Computed values

Q: What does PET-OMAD-S (machine-learned potential) give for Nb$_{2}$Zr$_{3}$N$_{5}$ (R$\bar{3}$m)?
A: The Hill shear modulus is 126.8 GPa, the Young's modulus E in the Hill approximation is 327.1 GPa, the elastic constant C$_{11}$ is 408.7 GPa, the elastic constant C$_{12}$ is 143.4 GPa, the elastic constant C$_{13}$ is 214.5 GPa and the elastic constant C$_{33}$ is 367.8 GPa.

Task: estimate the HSE06@PBE result for ordered InSe$_{0.75}$S$_{0.25}$ (P3m1) ((0001) in-plane biaxial strain of +0.75%).
Answer: calculated band gap E$_{g}$ 1.0 eV

Task: estimate the GGA-PBEsol result for Ag$_{3}$SCl (R3).
Answer: bulk modulus B$_{0}$ 60 GPa

Experiment gives Al (Fm-3m) a volume of 16.60 Å³/atom (diffraction).
Q: What does GGA-PBE give for hcp Al?
A: The average volume per atom is 17 A^3/atom.

Task: estimate the LDA result for FeCoC$_{2}$O$_{6}$ (R$\bar{3}$) ((0001) in-plane biaxial strain of -2.4%).
Answer: average volume per atom 9 A^3/atom

Task: estimate the PET-OMat-S+D3(BJ) (machine-learned potential) result for Na2Sb4O11 (R-3c) (+2% biaxial strain in the (10-10) plane, other dimensions held).
Answer: strain energy 9.256 meV atom⁻¹ and average in-plane stress (tensile positive) 5.846 GPa

Q: What does SevenNet-0 (machine-learned potential) give for MoSi2-type Au2Al (I4/mmm) (at 4 GPa)?
A: The average volume per atom is 16 A^3/atom.

Task: estimate the GGA-PBEsol result for ordered Hg$_{0.75}$Zn$_{0.25}$ (I4/mmm).
Answer: DOS near E$_{F}$ (about ±0.2 eV) 0.310 states/eV per atom and relative energy E$_{rel}$ (reference: Pm$\bar{3}$m structure) -0.64 meV atom⁻¹

Task: estimate the GGA-PBEsol result for LiTaO$_{3}$ (Cmcm).
Answer: relative energy E$_{rel}$ (reference: Pnma structure) 88.74 meV atom⁻¹

Q: What does GGA-PBEsol give for Nb$_{2}$TiC$_{3}$ (Immm)?
A: The DOS near E$_{F}$ (about ±0.2 eV) is 0.331 states/eV per atom.

Task: estimate the CHGNet 0.3.0 (machine-learned potential) result for ordered Ba$_{0.5}$Sr$_{0.5}$TiO$_{3}$ (Fm$\bar{3}$m) ((111) in-plane biaxial strain of -1%).
Answer: strain energy 2.492 meV atom⁻¹ and average in-plane stress (tensile positive) -3.176 GPa

Experimentally, GaAs (F-43m) has a bulk modulus of 75.5 GPa (zincblende, 300 K).
Q: What does PET-OMAD-S (machine-learned potential) give for zinc-blende GaAs (F$\bar{4}$3m)?
A: The bulk modulus B$_{0}$ is 64 GPa.

Measurements on unstrained H2O (ice, P63/mmc) find an optical gap of 7.4 eV (ultraviolet absorption edge).
Q: What does HSE06@PBE give for ice VIII (H$_{2}$O) ((001) in-plane biaxial strain of +1%)?
A: The calculated lowest direct band-gap energy E$_{dir}$ is 7.488 eV.

Task: estimate the GGA-PBEsol result for InAlO$_{3}$ (R3c) (+1.5% uniaxial deformation along [1$\bar{1}$00]).
Answer: average electron effective mass 0.28 m_0

Q: What does GGA-PBE give for HfRuN2 (P-6m2)?
A: The DOS near E$_{F}$ (about ±0.2 eV) is 0.710 states/eV per atom.

Task: estimate the GGA-PBE result for TiSiC$_{2}$ (P6$_{3}$mc).
Answer: ρ 3.511 g cm⁻³, ⟨d$_{NN}$⟩ 1.925 Å, unit-cell edge length a 3.237 Å, length of lattice vector c 10.42 Å and mean distance d$_{avg}$ of the 4 nearest atoms from the Ti site 2.019 Å